Computed values

Ba5Ta4O15 [P-3m1]
functional: AM05
mean atomic volume: 14.2 Å3/atom
measured: volume = 14.29 Å³/atom (298 K, diffraction)

rock-salt AgBr [Fm-3m]
functional: revTPSS
a-axis lattice constant: 5.748 Å
measured: a = 5.77 Å (sodium chloride structure, 298 K)